Simulation summary

[DFT-r2SCAN] SrTiN2, (100) surface slab, about 10 Å thick: ionization potential (IP) = 3.50 eV
[r2SCAN+D3(BJ)] GaBNP, two-dimensional crystal: ionization potential (IP) = 5.53 eV
[HISS] GaAlNP [Pmc2_1], (110) facet, 9.1 Å film: ionization potential (IP) = 6.09 eV
[DFT (LDA)] Sr2Pb [Pnma], (001) facet, 10.1 Å film: ionization potential (IP) = 1.82 eV
[HISS] Ca2BN2F [Pnma], (001) facet, 9.9 Å film: ionization potential (IP) = 5.43 eV
[DFT-r2SCAN] lead sesquioxide [Pnma], (001) facet, 8.8 Å film: ionization potential (IP) = 5.26 eV
[rMS-RPBEl] Bi2S2Se [Immm], (100) facet, 12.2 Å film: ionization potential (IP) = 5.14 eV
[LAK] anatase titanium dioxide [I4_1/amd], (110) facet, 4.0 Å film: ionization potential (IP) = 6.37 eV; vs experiment: TiO2 (anatase, I41/amd): ionisation energy = 7.3 eV (valence band maximum relative to vacuum)
[DFT-r2SCAN] SrTcO3 [C2/m], (100) surface, 12.2 Å film: ionization potential (IP) = 3.60 eV
[DFT-HSE06] Sc4C2SbTe [P-6m2], (11-20) facet, 6.9 Å film: ionization potential (IP) = 4.32 eV
[r2SCAN+rVV10] IrAsTe [P2_13], (001) facet, 15.4 Å film: ionization potential (IP) = 5.10 eV
[DFT-PBEsol] Cr2Ag2SbS6 [C2/m], (010) surface, 16.1 Å film: ionization potential (IP) = 5.12 eV
[DFT-HSE06] YMoN3 [Ama2], (100) facet, 11.2 Å film: ionization potential (IP) = 5.11 eV
[HSE06+D3] ScAgP2Se6 [P-31c], sheet, 2 layers: ionization potential (IP) = 6.35 eV
[sX-LDA] InSbTe2 [R3m], (11-20) surface, 4.3 Å film: ionization potential (IP) = 5.01 eV
[DFT-r2SCAN] Cd5S4Se [I-4], (100) surface, 4.6 Å film: ionization potential (IP) = 6.28 eV
[rVV10] HfZr3S8 [R-3m], two-dimensional crystal, 3 layers: ionization potential (IP) = 6.50 eV
[rVV10] ScSe2 [P-1], two-dimensional crystal, 3 layers: ionization potential (IP) = 6.07 eV
[DFT (LDA)] BaCuBi [I41md], (110) surface, 5.0 Å film: ionization potential (IP) = 3.24 eV
[DFT-PBEsol] Sr2ZnNAs [P2_1/m], (010) facet, 4.0 Å film: ionization potential (IP) = 3.08 eV
[DFT-PBEsol] BaTiSe3 [P3m1], (11-20) surface, 6.8 Å film: ionization potential (IP) = 4.97 eV
[DFT-HSE06] In2Al3P2As3 [C2], (100) surface, 18.2 Å film: ionization potential (IP) = 5.01 eV
[DFT-r2SCAN] ZnInNO [Pca2_1], (100) facet, 11.7 Å film: ionization potential (IP) = 5.51 eV
[DFT-PBEsol] GeGaSbSe, two-dimensional crystal (remark: doubtful): ionization potential (IP) = 4.88 eV
[TASK] 3R-WS2 [R3m], sheet, 3 layers (remark: doubtful): ionization potential (IP) = 5.30 eV; vs experiment: WS2 (R3m): ionisation energy = 5.74 eV (film, 1 layer)
[HSEsol] phosphorus [P-3m1], two-dimensional crystal, 2 layers: ionization potential (IP) = 6.10 eV
[DFT-r2SCAN] MgZn5Se4Te2 [P31m], (10-10) facet, 12.4 Å film: ionization potential (IP) = 5.90 eV
[DFT-HSE06] CaZnP [C2/m], (001) surface, 12.5 Å film: ionization potential (IP) = 3.14 eV
[DFT-PBEsol] CaHgBr2 [R-3m], (11-20) facet, 6.2 Å film: ionization potential (IP) = 5.46 eV
[DFT-HSE06] Rb2CuVS4 [Fddd], (010) facet, 6.6 Å film: ionization potential (IP) = 4.83 eV
[DFT (LDA)] Li2TeS3 [P2_1/c], (001) facet, 3.8 Å film: ionization potential (IP) = 5.83 eV
[DFT-PBEsol] KScTi2O6 [C2/c], (001) facet, 11.7 Å film: ionization potential (IP) = 6.04 eV